According to r2SCAN+D3(BJ), RuO4 (space group C2/c) (-3% biaxial strain in the (100) plane) has a volume of 14 Å³/atom.
At the GGA-PBEsol level, CaCu2SiTe4 (space group #121) shows an energy of formation of -0.4 eV/atom.
According to PBEsol+SOC, RhNiAgCl6 (space group #162) has a computed band gap of 0.6 eV.
At the r²SCAN level, Zr6C (space group #162) shows a volume of 21 Å³/atom.
At the r²SCAN level, Zn3HgSSe3 (space group #8) (biaxial ε_∥ = -1.2%, (001) plane) shows a lattice constant a of 13.26 Å, a lattice constant b of 3.976 Å, a lattice constant c of 7.116 Å, a density of 5.966 g/cm³, a mean distance to the nearest neighbour of 2.414 Å and a shortest distance from Zn to its first shell of neighbours of 2.331 Å.
At the SevenNet-0 (machine-learned potential) level, Zn4BeSe2Te3 (space group #160) shows a shear modulus (Hill average) of 14.79 GPa, a Young's modulus (Hill average) of 40.28 GPa, an elastic constant C11 of 72.28 GPa, an elastic constant C12 of 38.37 GPa, an elastic constant C13 of 32.66 GPa and an elastic constant C33 of 85.36 GPa.
At the r²SCAN level, Ga3PdSr2 (space group #194) shows a volume of 22 Å³/atom.
According to r²SCAN, In4PSb3 (space group #160) (-2.25% strain applied along the [0001] axis) has a mean transverse strain of 0.558 %.
According to PBEsol+DMFT, CoMnB2 (space group #26) (at 8 gigapascals) has a largest lasting moment of a d shell in the paramagnet of 0.812 μB, a largest instantaneous moment of a d shell of 2.042 μB and a mass enhancement of the quasiparticles of 1.734.
According to PBEsol+D3, Cu5Ge (space group #155) has a density of states within about 0.2 eV of the Fermi level of 0.281 states/eV per atom.
According to HSE06, InBr2I (space group #194) (remark: doubtful: two programs disagree under PBEsol) has a computed smallest direct gap of 2.389 eV.
According to PET-OMat-S (machine-learned potential), V2YO6 (space group #162) has a lowest optical phonon at the zone centre (negative if imaginary) of -1266 cm⁻¹.
At the HSE06 level, AlCoNbLi (space group #216) (-1.6% strain applied along the [110] axis) shows a computed band gap of 0.9 eV.
At the r2SCAN+D3(BJ) level, AsS (space group #15) (at 6 gigapascals) shows a volume of 20 Å³/atom. In experiments on AsS (C2/c) at ambient pressure, the volume is 25.38 Å³/atom (diffraction).
According to GGA-PBEsol, Nb2CN (space group #164) (ε_biax = +1.5% in the (10-10) plane, all other strains zero) has a density of states within about 0.4 eV of the Fermi level of 0.408 states/eV per atom, an energy relative to the unstrained cell of 11.06 meV/atom and a mean in-plane stress, positive in tension of 10.95 GPa.
At the GFN1-xTB (tight binding) level, SnNb7 (space group #139) (biaxial ε_∥ = +1.2%, (110) plane) shows an energy relative to the unstrained cell of 1.662 meV/atom and a mean in-plane stress, positive in tension of 1.093 GPa.